Calculated properties

GaO$_{3}$Sc [#167]; DFT (PBE) (remark: without LO-TO splitting); highest optical phonon frequency at Γ: 637 cm-1
Cd$_{2}$HgS$_{2}$Se [#44]; PET-MAD-S 1.6 (machine-learned potential); wavenumber of the lowest-lying optical phonon at the Brillouin zone centre (negative if imaginary): 27.60 cm-1
AuPtSi$_{2}$ [#11]; DFT (PBEsol); DOS near E$_{F}$ (about ±0.2 eV): 0.308 states/eV per atom
CoMnTiV [#99]; DFT (PBEsol); volume per atom: 12.0 Å³ per atom
Al$_{3}$As$_{2}$P [#44]; GFN1-xTB (tight binding); volume per atom: 21.5 Å³ per atom
In$_{2}$Te$_{4}$Zn [#82], P = 6 GPa; HSE06@PBE; calculated electronic band gap: 1.18 eV [experiment: In2Te4Zn (I-4) at ambient pressure: band gap = 1.4 eV (roughly, a direct gap, at an unstated temperature, by optical absorption)]
ordered Cd$_{0.5}$Zn$_{0.5}$Te [#156]; MACE-MPA-0 (machine-learned potential); polycrystalline shear modulus in the Voigt-Reuss-Hill approximation: 15.19 GPa; VRH Young's modulus: 40.34 GPa; elastic stiffness c11: 60.53 GPa; elastic stiffness c12: 32.23 GPa; elastic stiffness c13: 22.88 GPa; elastic stiffness c33: 74.81 GPa
Al$_{7}$Pb [#123]; optB86b-vdW (remark: doubtful); DOS near E$_{F}$ (about ±0.2 eV): 0.417 states/eV per atom